GGA-PBEsol gives ZrVNbN3 (P3m1) an elastic modulus C33 of 446.8 GPa, an elastic modulus C44 of 210.0 GPa, an isotropic Poisson ratio (VRH) of 0.293, a polycrystalline longitudinal sound velocity of 8.186 km s⁻¹, a polycrystalline transverse sound velocity of 4.431 km s⁻¹ and a Θ_D (elastic) of 678.2 K. GGA-PBEsol predicts that Ta2ZrWC2 (P3m1) has an elastic modulus C33 of 476.1 GPa, an elastic modulus C44 of 97.33 GPa, a direction-averaged Drude plasma frequency of 1.887 eV, an intraband plasma frequency ω_p (E ∥ ab) of 2.051 eV, a c-axis Drude plasma frequency of 1.506 eV and an orientation-averaged ρλ product of 43.88 10⁻¹⁶ Ω m². GGA-PBEsol predicts that TaTiN2 (P-62m) has an elastic modulus C33 of 810.6 GPa, an elastic modulus C44 of 180.7 GPa, an isotropic Poisson ratio (VRH) of 0.237, a polycrystalline longitudinal sound velocity of 7.461 km s⁻¹, a polycrystalline transverse sound velocity of 4.379 km s⁻¹ and a Θ_D (elastic) of 669.3 K. GGA-PBEsol predicts that WRhAl (P3112) has an elastic modulus C33 of 430.1 GPa, an elastic modulus C44 of 64.46 GPa, an isotropic Poisson ratio (VRH) of 0.388, a polycrystalline longitudinal sound velocity of 5.098 km s⁻¹, a polycrystalline transverse sound velocity of 2.185 km s⁻¹ and a Θ_D (elastic) of 302.0 K. GGA-PBEsol gives Ti6PdAs2 (P-62m) an elastic modulus C33 of 205.8 GPa, an elastic modulus C44 of 91.71 GPa, an isotropic Poisson ratio (VRH) of 0.281, a polycrystalline longitudinal sound velocity of 6.300 km s⁻¹, a polycrystalline transverse sound velocity of 3.477 km s⁻¹ and a Θ_D (elastic) of 459.7 K. GGA-PBEsol gives HfZr2SnO8 (P-42m) an elastic modulus C33 of 359.4 GPa, an elastic modulus C44 of 35.40 GPa, an isotropic Poisson ratio (VRH) of 0.387, a polycrystalline longitudinal sound velocity of 6.303 km s⁻¹, a polycrystalline transverse sound velocity of 2.709 km s⁻¹ and a Θ_D (elastic) of 409.0 K. GGA-PBEsol gives TiTaNbRu3 (P4mm) an elastic modulus C33 of 341.2 GPa, an elastic modulus C44 of 87.55 GPa, a direction-averaged Drude plasma frequency of 4.682 eV, an intraband plasma frequency ω_p (E ∥ ab) of 4.792 eV, a c-axis Drude plasma frequency of 4.456 eV and an orientation-averaged ρλ product of 9.055 10⁻¹⁶ Ω m². GGA-PBEsol predicts that MoP (P-6m2) has an elastic modulus C33 of 517.1 GPa, an elastic modulus C44 of 183.3 GPa, an isotropic Poisson ratio (VRH) of 0.247, a polycrystalline longitudinal sound velocity of 7.607 km s⁻¹, a polycrystalline transverse sound velocity of 4.410 km s⁻¹ and a Θ_D (elastic) of 602.5 K. As measured, it has a Debye temperature of 573 K (hexagonal WC-type, single crystal, calorimetric, specific heat). HSE12 predicts that YHfB4 (P6/mmm) has an elastic modulus C33 of 434.6 GPa, an elastic modulus C44 of 227.4 GPa, an isotropic Poisson ratio (VRH) of 0.111, a polycrystalline longitudinal sound velocity of 8.054 km s⁻¹, a polycrystalline transverse sound velocity of 5.328 km s⁻¹ and a Θ_D (elastic) of 784.6 K. DFT-LDA gives La2ZnAl3 (R-3m) an elastic modulus C33 of 130.0 GPa, an elastic modulus C44 of 42.30 GPa, an isotropic Poisson ratio (VRH) of 0.243, a polycrystalline longitudinal sound velocity of 4.859 km s⁻¹, a polycrystalline transverse sound velocity of 2.829 km s⁻¹ and a Θ_D (elastic) of 339.5 K. r²SCAN gives YInOSe2 (P4/nmm) an elastic modulus C33 of 122.4 GPa, an elastic modulus C44 of 23.09 GPa, an isotropic Poisson ratio (VRH) of 0.303, a polycrystalline longitudinal sound velocity of 4.584 km s⁻¹, a polycrystalline transverse sound velocity of 2.438 km s⁻¹ and a Θ_D (elastic) of 292.9 K. GGA-PBEsol gives TiMoRu (P4/nmm) an elastic modulus C33 of 371.6 GPa, an elastic modulus C44 of 94.59 GPa, a direction-averaged Drude plasma frequency of 4.646 eV, an intraband plasma frequency ω_p (E ∥ ab) of 5.200 eV, a c-axis Drude plasma frequency of 3.267 eV and an orientation-averaged ρλ product of 10.84 10⁻¹⁶ Ω m². HSE03 predicts that Ta5Mo (P-3m1) has an elastic modulus C33 of 308.8 GPa, an elastic modulus C44 of 86.42 GPa, an isotropic Poisson ratio (VRH) of 0.347, a polycrystalline longitudinal sound velocity of 4.452 km s⁻¹, a polycrystalline transverse sound velocity of 2.155 km s⁻¹ and a Θ_D (elastic) of 277.1 K. HSE predicts that VMoSi4C6 (P3m1) has an elastic modulus C33 of 482.0 GPa, an elastic modulus C44 of 101.3 GPa, an isotropic Poisson ratio (VRH) of 0.247, a polycrystalline longitudinal sound velocity of 9.930 km s⁻¹, a polycrystalline transverse sound velocity of 5.753 km s⁻¹ and a Θ_D (elastic) of 858.9 K. HSE gives LaAuZnGa2 (I-4m2) an elastic modulus C33 of 138.7 GPa, an elastic modulus C44 of 56.47 GPa, an isotropic Poisson ratio (VRH) of 0.261, a polycrystalline longitudinal sound velocity of 4.157 km s⁻¹, a polycrystalline transverse sound velocity of 2.364 km s⁻¹ and a Θ_D (elastic) of 286.5 K. GGA-PBEsol gives Hf2Zr2CN3 (P3m1) an elastic modulus C33 of 558.3 GPa, an elastic modulus C44 of 126.3 GPa, an isotropic Poisson ratio (VRH) of 0.244, a polycrystalline longitudinal sound velocity of 6.737 km s⁻¹, a polycrystalline transverse sound velocity of 3.923 km s⁻¹ and a Θ_D (elastic) of 568.5 K.